First-principles data

cobalt(II) oxide (CoO) (R3m, No. 160) was studied in PBE+U, where its largest local magnetic moment (spin contribution) equals 2.558 μB. Measurements on CoO (Fm-3m) find an ordered moment of 3.98 μB (for Co, at a low temperature).
Within LDA (VWN), Li6CoO4 (P42/nmc) is found to have a largest local magnetic moment (spin contribution) of 2.353 μB.
Within HSE, neodymium cuprate (Nd2CuO4) (I4/mmm, No. 139) ((001) in-plane biaxial strain of +0.75%) is found to have a largest local magnetic moment (spin contribution) of 2.802 μB. Measurements on Nd2CuO4 (I4/mmm) find an ordered moment of 1.3 μB (for Nd, roughly, at 0.4 K, by neutron scattering, on a single crystal).
Within GGA-PBE, BaSrLaRuO6 (R3, No. 146) is found to have a largest local magnetic moment (spin contribution) of 1.552 μB.
Ba2GaVO6 (Fm-3m) was studied in PBE+U, where its largest local magnetic moment (spin contribution) equals 0.000 μB.
Within GGA-PBE, CoSbO4 (I-4m2, No. 119) ((100) in-plane biaxial strain of +1.6%) (remark: doubtful) is found to have a largest local magnetic moment (spin contribution) of 0.935 μB.
Within GGA-PBEsol, Fe2TaNbO8 (Imm2, No. 44) (remark: not the ground state) is found to have a largest local magnetic moment (spin contribution) of 4.001 μB.
lithium nickel vanadate (LiNiVO4) (Cmcm, No. 63) (strained +1.8% in shear between [010] and [100]) was studied in PBE+U, where its largest local magnetic moment (spin contribution) equals 1.754 μB.
Within r²SCAN, LiVTaO4 (P4322) is found to have a largest local magnetic moment (spin contribution) of 2.550 μB.
PtNi2TeO6 (R3, No. 146) (-2.4% [11-20] uniaxial strain) was studied in GGA-PBE, where its largest local magnetic moment (spin contribution) equals 1.544 μB, its strain energy E_s equals 2.517 meV atom⁻¹ and its uniaxial stress σ (positive in tension) equals -2.776 GPa.
grattarolaite (Fe3PO7) ((0001) in-plane biaxial strain of -2.25%) was studied in GGA-PBEsol (remark: not the ground state), where its largest local magnetic moment (spin contribution) equals 3.694 μB, its strain energy E_s equals 5.600 meV atom⁻¹ and its average in-plane stress (σ_xx + σ_yy)/2 (tensile > 0) equals -3.342 GPa. When Fe3PO7 (R3m) is measured, the ordered moment is 4.14 μB (for Fe, at 4.5 K, by neutron diffraction, on a powder).
Within HSEsol, CdI2-type iron(II) bromide is found to have a largest local magnetic moment (spin contribution) of 3.629 μB. In the lab, FeBr2 (P-3m1) shows an ordered moment of 4.2 μB (for Fe, 4.2 K).
CrFe2Al (Fm-3m) was studied in LDA, where its largest local magnetic moment (spin contribution) equals 0.630 μB.
KEuAu2Al2 (Cm, No. 8) was studied in GGA-PBE, where its largest local magnetic moment (spin contribution) equals 6.773 μB.
LaCr2Cu4 (I4/mcm, No. 140) was studied in GGA-PBE, where its largest local magnetic moment (spin contribution) equals 3.370 μB.
Ba2NiReO6 (Fm-3m) was studied in r²SCAN, where its largest local magnetic moment (spin contribution) equals 1.720 μB. In experiments on Ba2NiReO6 (six-layer hexagonal, P3m1), the ordered moment is 1.6 μB (for Ni, along c, neutron powder diffraction).
Hf3VO8 (P-4m2, No. 115) was studied in r²SCAN, where its largest local magnetic moment (spin contribution) equals 1.115 μB.
corundum V2O3 (R-3c) (+1.5% shear strain between [11-20] and [1-100]) was studied in GGA-PBEsol, where its largest local magnetic moment (spin contribution) equals 1.018 μB, its strain energy E_s equals 0.665 meV atom⁻¹ and its shear stress component equals 1.511 GPa. As measured, unstrained V2O3 (R-3c) has an ordered moment of 1.2 μB (for V).
Within r²SCAN, K2Fe3PdO6 (R-3m) is found to have a largest local magnetic moment (spin contribution) of 3.640 μB.
HfCoP (Pnma, No. 62) was studied in GGA-PBE, where its largest local magnetic moment (spin contribution) equals 0.000 μB.
Within PBE+U, EuPd4Si4 (I4/m) is found to have a largest local magnetic moment (spin contribution) of 6.730 μB.
GdFe6Sn6 (P6/mmm, No. 191) was studied in PBE+U, where its largest local magnetic moment (spin contribution) equals 7.000 μB.
Within r²SCAN, RbKMnO2 (C2/c) is found to have a largest local magnetic moment (spin contribution) of 4.290 μB.
Within r²SCAN, Co4V2O9 (P-3c1, No. 165) is found to have a largest local magnetic moment (spin contribution) of 2.650 μB.